DFT results

At the r²SCAN level, FeSbS (space group P21/c) shows an energy of formation of -0.27 eV/atom.
At the GGA-PBEsol level, Mg3TiNi4 (space group P4/mmm) shows an energy of formation of -0.21 eV/atom.
According to r²SCAN, ordered Ga0.25In0.75Sb0.25P0.5As0.25 (space group Cm) has an energy of formation of -0.30 eV/atom.
According to SevenNet-0 (machine-learned potential), yttrium hafnium nitride (YHfN2) (space group R-3m) has an energy of formation of -1.78 eV/atom.
According to GGA-PBEsol, Fe2PdMn6 (space group C2/m) (remark: not the ground state; doubtful) has an energy of formation of 0.05 eV/atom.
At the HSE06 level, intermetallic Au3Ag3Al2 (space group P-62m) (remark: doubtful: it includes the strain energy of another functional's geometry) shows an energy of formation of -0.24 eV/atom.
According to GGA-PBEsol, copper gallium telluride (space group P3m1) has an energy of formation of -0.19 eV/atom. In the lab, CuGaTe2 (I-42d) shows a formation enthalpy of -0.4358 eV/atom.
At the r2SCAN+SOC level, zirconium sulfide (Zr2S3) (space group C2/m) (remark: doubtful: it includes the strain energy of another functional's geometry) shows an energy of formation of -1.90 eV/atom.
At the GGA-PBEsol level, intermetallic Li2NiCu9 (space group P-3m1) shows an energy of formation of -0.01 eV/atom.
At the LDA level, intermetallic ScPt2Zn (space group P4/mmm) (remark: doubtful: it includes the strain energy of another functional's geometry) shows an energy of formation of -0.96 eV/atom.
According to HSE06, NaPSe3 (space group C2/m) has an energy of formation of -0.50 eV/atom.
According to GGA-PBEsol, titanium nickel phosphide (Ti2NiP) (space group P2_1/m) has an energy of formation of -0.95 eV/atom.
According to PET-OMAD-S (machine-learned potential), intermetallic Pd2In (space group C2/m) has an energy of formation of -0.53 eV/atom. In experiments on Pd2In (Pnma), the formation enthalpy is -181.2 kJ/mol (powder, 320 K, liquid-tin solution calorimetry).
According to r2SCAN+D3(BJ), HfSn2PtSe8 (space group Cm) has an energy of formation of -0.69 eV/atom.
According to PET-OMat-S+D3(BJ) (machine-learned potential), ScY2H3I6 (space group Cm) has an energy of formation of -1.42 eV/atom.
According to r²SCAN, intermetallic PtAl3 (space group Pnma) has an energy of formation of -0.70 eV/atom.
At the MS2 level, intermetallic Ti8Ir2AgAu (space group I4/mmm) (remark: doubtful: it includes the strain energy of another functional's geometry) shows an energy of formation of -0.48 eV/atom.
According to SG4, intermetallic Ca3Zn11 (space group Immm) has an energy of formation of -0.22 eV/atom.
At the HSE06 level, intermetallic NbMo (space group Fd-3m) (remark: doubtful: it includes the strain energy of another functional's geometry) shows an energy of formation of -0.08 eV/atom.
According to WC, Ge4P7N (space group R3) (remark: doubtful: it includes the strain energy of another functional's geometry) has an energy of formation of 0.11 eV/atom.
At the LDA level, calcium gallium oxide (Ca3Ga2O6) (space group I4/mmm) (remark: doubtful: it includes the strain energy of another functional's geometry) shows an energy of formation of -2.83 eV/atom.
At the r2SCAN+rVV10 level, V2TaNb2C5 (space group C2/m) shows an energy of formation of -0.64 eV/atom.
At the r2SCAN+D4 level, ordered Sb2S0.5Te2.5 (space group Cm) shows an energy of formation of -0.14 eV/atom.
According to TPSS, Ir4P3N5 (space group P1) (remark: doubtful: it includes the strain energy of another functional's geometry) has an energy of formation of 0.11 eV/atom.
At the r2SCAN+rVV10 level, ordered PdSe0.5Te1.5 (space group P2_1) (remark: doubtful: it includes the strain energy of another functional's geometry) shows an energy of formation of -0.28 eV/atom.
At the PET-OMAD-S (machine-learned potential) level, AlIn5As4Sb2 (space group Pm) shows an energy of formation of -0.16 eV/atom.
At the LDA level, SnHfSSe3 (space group Pm) (remark: doubtful: it includes the strain energy of another functional's geometry) shows an energy of formation of -0.84 eV/atom.
At the GGA-PBEsol level, ordered MgSe0.6S0.2Te0.2 (space group Cm) shows an energy of formation of -1.19 eV/atom.
According to HSE06, intermetallic SrCa2Au (space group P4mm) (remark: doubtful: it includes the strain energy of another functional's geometry) has an energy of formation of -0.35 eV/atom.
At the vdW-DF2 level, intermetallic HfAg4Au4 (space group Cm) (remark: doubtful: it includes the strain energy of another functional's geometry) shows an energy of formation of 0.01 eV/atom.
According to HSE06, TaAu3Se3S (space group R3m) has an energy of formation of -0.43 eV/atom.
According to LDA, intermetallic Ta2Pt (space group I4/mcm) (remark: doubtful: it includes the strain energy of another functional's geometry) has an energy of formation of -0.40 eV/atom.